According to PBEsol, ordered Mg0.5Zn0.5O (I4_1/amd) (+1% uniaxial strain along [100]) (remark: without LO-TO splitting) has a top optical phonon of 498 cm-1.
At the SevenNet-0+D3(BJ) (machine-learned potential) level, rock-salt GaN (Fm-3m) (-3% biaxial strain in the (001) plane) (remark: without LO-TO splitting) shows a top optical phonon of 357 cm-1. Measurements on unstrained GaN (F-43m) find a highest zone-centre phonon of 552 cm⁻¹.
According to PBE, LiF (Fm-3m) (+1% uniaxial strain along [001], other dimensions held) (remark: without LO-TO splitting) has a top optical phonon of 280 cm-1. In experiments on unstrained LiF (Fm-3m), the highest zone-centre phonon is 305.2 cm⁻¹.
At the MACE-MPA-0 (machine-learned potential) level, FePd6Au (P4/mmm) (remark: without LO-TO splitting) shows a top optical phonon of 204 cm-1.
At the PET-OMAD-S (machine-learned potential) level, IrRhPt6 (P-6m2) (remark: without LO-TO splitting) shows a top optical phonon of 201 cm-1.
According to MACE-MPA-0 (machine-learned potential), LaScTa2Se8 (Cm) (remark: without LO-TO splitting) has a top optical phonon of 273 cm-1.
At the MACE-MPA-0 (machine-learned potential) level, Mg2SiO4 (P-3m1) (remark: without LO-TO splitting) shows a top optical phonon of 916 cm-1. When Mg2SiO4 (Fd-3m) is measured, the highest zone-centre phonon is 834 cm⁻¹ (Raman).
According to LDA, ordered In0.5Ga0.5N (P-4m2) (+1% biaxial strain in the (001) plane, other dimensions held) (remark: without LO-TO splitting) has a top optical phonon of 608 cm-1.
At the PET-MAD-S 1.6 (machine-learned potential) level, Ti2VMoN4 (Cm) (remark: without LO-TO splitting) shows a top optical phonon of 645 cm-1.
According to PBEsol, ordered In0.5Al0.5N (P3m1) (+1.5% uniaxial strain along [0001], other dimensions held) (remark: without LO-TO splitting) has a top optical phonon of 686 cm-1.
According to PET-OMat-S (machine-learned potential), Fe2Pt3Co3 (P4mm) (remark: without LO-TO splitting) has a top optical phonon of 241 cm-1.
At the PBE+D3(BJ) level, BiAlSe3 (R3c) (remark: without LO-TO splitting) shows a top optical phonon of 292 cm-1.
At the MACE-MPA-0 (machine-learned potential) level, LaYTi2O6 (P4/mmm) (remark: without LO-TO splitting) shows a top optical phonon of 638 cm-1.
At the PET-OMAD-S (machine-learned potential) level, NbVSe5 (Pmn2_1) (remark: doubtful: it relaxed to a cell whose proportions differ from the given one's by over 8%; without LO-TO splitting) shows a top optical phonon of 327 cm-1.
According to PET-OMat-S (machine-learned potential), Fe3Sn (Pm-3m) (remark: without LO-TO splitting) has a top optical phonon of 253 cm-1.
At the PET-MAD-S 1.6 (machine-learned potential) level, rutile-type RuO2 (+0.5% uniaxial strain along [001]) (remark: without LO-TO splitting) shows a top optical phonon of 701 cm-1. In the lab, unstrained RuO2 (rutile, P42/mnm) shows a highest zone-centre phonon of 716 cm⁻¹ (single crystal, B2g, highest of Raman-active modes only, Raman scattering).
At the PBE level, K2Ag2SeTe (P4mm) (+1.6% uniaxial strain along [001]) (remark: without LO-TO splitting) shows a top optical phonon of 131 cm-1.
At the rev-vdW-DF2 level, ordered Sn0.5Ge0.5O (P4/nmm) (+4.5% biaxial strain in the (001) plane, other dimensions held) (remark: without LO-TO splitting) shows a top optical phonon of 478 cm-1.
At the PBEsol level, Y2ScGaN4 (Cm) (remark: without LO-TO splitting) shows a top optical phonon of 602 cm-1.
At the MACE-MPA-0 (machine-learned potential) level, Sc5Al2N7 (R-3m) (remark: without LO-TO splitting) shows a top optical phonon of 684 cm-1.
According to bond-order (force field), CdZnTe2 (R3m) (-3.6% biaxial strain in the (0001) plane, other dimensions held) (remark: without LO-TO splitting) has a top optical phonon of 246 cm-1.
At the PBEsol level, Fe2CoMn (P4/mmm) (remark: without LO-TO splitting) shows a top optical phonon of 285 cm-1.
At the PET-OMAD-S (machine-learned potential) level, ordered Zr0.5Ti0.5N (P4/mmm) (at 6 GPa) (remark: without LO-TO splitting) shows a top optical phonon of 600 cm-1.
According to r2SCAN, GaAlN2 (R3m) (+3% biaxial strain in the (0001) plane) (remark: without LO-TO splitting) has a top optical phonon of 709 cm-1.